Simulation summary

Sc2AlN3 [I-4m2] was studied in vdW-DF-cx, where its elastic constant C13 equals 140.2 GPa, its elastic constant C33 equals 204.2 GPa, its elastic constant C44 equals 70.64 GPa, its Poisson's ratio (Hill average) equals 0.351, its longitudinal speed of sound in a polycrystal equals 8.264 km/s and its transverse speed of sound in a polycrystal equals 3.955 km/s. ordered AlAs<sub>0.5</sub>Sb<sub>0.5</sub> [P-4m2] was studied in PBE+D4, where its elastic constant C13 equals 46.18 GPa, its elastic constant C33 equals 93.98 GPa and its elastic constant C44 equals 44.83 GPa. Within DFT (LDA), scandium gallium aluminum oxide (Sc<sub>2</sub>GaAlO<sub>6</sub>) [P-6m2] is found to have an elastic constant C13 of 156.0 GPa, an elastic constant C33 of 315.9 GPa, an elastic constant C44 of 123.3 GPa, a Poisson's ratio (Hill average) of 0.301, a longitudinal speed of sound in a polycrystal of 8.790 km/s and a transverse speed of sound in a polycrystal of 4.692 km/s. sodium silver telluride (NaAgTe) [P4/nmm] was studied in DFT (LDA), where its elastic constant C13 equals 28.32 GPa, its elastic constant C33 equals 54.70 GPa, its elastic constant C44 equals 10.05 GPa, its Poisson's ratio (Hill average) equals 0.338, its longitudinal speed of sound in a polycrystal equals 3.070 km/s and its transverse speed of sound in a polycrystal equals 1.519 km/s. Within DFT-PBEsol, barium manganese chromium oxide (Ba<sub>2</sub>MnCrO<sub>6</sub>) [P4/mmm] (remark: not the ground state) is found to have an elastic constant C13 of 124.1 GPa, an elastic constant C33 of 271.9 GPa, an elastic constant C44 of 131.5 GPa and a largest spin moment on one atom of 2.580 μB. intermetallic NbMo [Pm-3m] was studied in DFT-PBEsol, where its elastic constant C13 equals 147.3 GPa, its elastic constant C33 equals 405.7 GPa, its elastic constant C44 equals 67.51 GPa, its Drude plasma energy (in the basal plane) equals 8.535 eV, its Drude plasma energy (along c) equals 8.521 eV and its resistivity times mean free path, ρλ (in the basal plane) equals 6.189 10⁻¹⁶ Ω m². Y2ScInN4 [I4/mmm] was studied in DFT-PBE, where its elastic constant C13 equals 98.49 GPa, its elastic constant C33 equals 280.8 GPa and its elastic constant C44 equals 122.2 GPa. GePb3 [P-4m2] was studied in DFT-PBE, where its elastic constant C13 equals 26.21 GPa, its elastic constant C33 equals 38.91 GPa and its elastic constant C44 equals 12.74 GPa. thallium aluminum phosphide (TlAl<sub>2</sub>P<sub>3</sub>) [I-4m2] was studied in DFT (LDA), where its elastic constant C13 equals 60.39 GPa, its elastic constant C33 equals 109.8 GPa, its elastic constant C44 equals 52.24 GPa, its Poisson's ratio (Hill average) equals 0.281, its longitudinal speed of sound in a polycrystal equals 5.468 km/s and its transverse speed of sound in a polycrystal equals 3.018 km/s. ordered Mg<sub>0.5</sub>Hg<sub>0.5</sub>S [R3m] was studied in DFT (LDA), where its elastic constant C13 equals 45.35 GPa, its elastic constant C33 equals 91.62 GPa, its elastic constant C44 equals 14.42 GPa, its Poisson's ratio (Hill average) equals 0.379, its longitudinal speed of sound in a polycrystal equals 4.084 km/s and its transverse speed of sound in a polycrystal equals 1.805 km/s. Within DFT-PBE, HfSiC2 [P3m1] is found to have an elastic constant C13 of 98.72 GPa, an elastic constant C33 of 334.8 GPa, an elastic constant C44 of 15.11 GPa and a Poisson's ratio (Hill average) of 0.366. yttrium gallium nitride (YGaN<sub>2</sub>) [P-4m2] was studied in DFT (LDA), where its elastic constant C13 equals 123.5 GPa, its elastic constant C33 equals 178.3 GPa and its elastic constant C44 equals 22.38 GPa. vanadium sulfide (VS<sub>2</sub>) [P-3m1] was studied in PBE+D3(BJ), where its elastic constant C13 equals 17.89 GPa, its elastic constant C33 equals 56.41 GPa, its elastic constant C44 equals 26.42 GPa and its Poisson's ratio (Hill average) equals 0.181. In experiments on Se (P3121), the C13 is 25.2 GPa (trigonal, single crystal, 298 K), the C33 is 74.1 GPa, the C44 is 14.9 GPa (hexagonal, single crystal, 300 K), the Poisson's ratio is 0.27 (from measured elastic constants, ultrasonic) and the longitudinal speed of sound is 3350 m/s (293 K). In experiments on Se (amorphous), the transverse speed of sound is 0.96 km/s (290 K). Se [P3121] was studied in DFT (r2SCAN) (remark: doubtful: it relaxed to a cell whose proportions differ from the given one's by over 8%), where its elastic constant C13 equals 14.16 GPa, its elastic constant C33 equals 81.68 GPa, its elastic constant C44 equals 14.69 GPa, its Poisson's ratio (Hill average) equals 0.269, its longitudinal speed of sound in a polycrystal equals 2.344 km/s and its transverse speed of sound in a polycrystal equals 1.317 km/s. ordered Nb<sub>0.5</sub>Ta<sub>0.5</sub>C [P4/mmm] was studied in DFT-PBEsol, where its elastic constant C13 equals 103.7 GPa, its elastic constant C33 equals 810.9 GPa and its elastic constant C44 equals 192.4 GPa. Within r2SCAN+D3(BJ), Au2ScGaSe4 [P-3m1, #164] is found to have an elastic constant C13 of 47.53 GPa, an elastic constant C33 of 256.7 GPa, an elastic constant C44 of 3.28 GPa, a Poisson's ratio (Hill average) of 0.389, a longitudinal speed of sound in a polycrystal of 3.444 km/s and a transverse speed of sound in a polycrystal of 1.467 km/s.